tetragonal Sr2GaNbO6 [P4/mmm, No. 123]
functional: AM05
hole mass (harmonic mean over directions): 1.273 m_e

rock-salt SrS [Fm-3m, No. 225], uniaxial strain ε = +1% along [001]
functional: r2SCAN meta-GGA
volume: 27.8 Å³/atom
observed: unstrained SrS (Fm-3m): volume 27.26 Å³/atom (diffraction)

monoclinic SiGe5N8 [Pm, No. 6], uniaxial strain ε = +0.75% along [001]
functional: vdW-DF-cx
computed smallest direct gap: 2.502 eV

B2 TiNi [Pm-3m, No. 221]
functional: WC
density of states within about 0.2 eV of the Fermi level: 1.346 states/eV per atom
mean Fermi velocity: 3.509 10⁵ m/s